When the (001) surface of Sc4SeS4 (space group I4/m) is calculated with DFT (r2SCAN), the Ead (intact H2, r2SCAN) is -0.16 eV. When Sr2LaW2N6 (space group I4/mmm, tetragonal) is calculated with DFT (r2SCAN), the elastic shear modulus is 84 GPa and the Young's modulus is 213 GPa. We ran hybrid DFT (HSE06) on zircon scandium vanadate and found that its theoretical energy gap is 4.2 eV. Experimentally, it has an optical gap of 3.49 eV (77 K, lowest band of the luminescence excitation spectrum). When beta-magnesium sulfate is calculated with DFT (r2SCAN), the calculated density is 2.93 g/cm^3, the E_hull (compound itself excluded from the hull) is 5 meV atom⁻¹ and the cohesive energy per atom is 4.79 eV atom⁻¹. As measured, MgSO4 (orthorhombic) has a density of 2.908 g/cm³ (calculated crystallographic density). As measured, MgSO4 (phase not stated) has a cohesive energy of 2708.1 kJ/mol (enthalpy of atomisation at 298 K). When SrY5V6O24 (space group I-4m2, tetragonal) is calculated with r2SCAN+U, the calculated density is 4.13 g/cm^3, the E_hull (compound itself excluded from the hull) is 52 meV atom⁻¹ and the Fermi-level density of states is 0.32 per eV per atom. We ran DFT (r2SCAN) on kyanite (Al2SiO5) (space group P-1) and found that its bulk modulus K is 192 GPa. When it is measured, the bulk modulus is 193 GPa (kyanite, K' = 4). When ZrRhIr2PdAu (space group C2/m) is calculated with DFT (r2SCAN), the atomic volume is 16 Å3/atom. We ran r2SCAN+rVV10 on SrSnGe (space group Pnma, orthorhombic) and found that its calculated density is 5.17 g/cm^3, its E_hull (compound itself excluded from the hull) is 90 meV atom⁻¹ and its cohesive energy per atom is 3.68 eV atom⁻¹.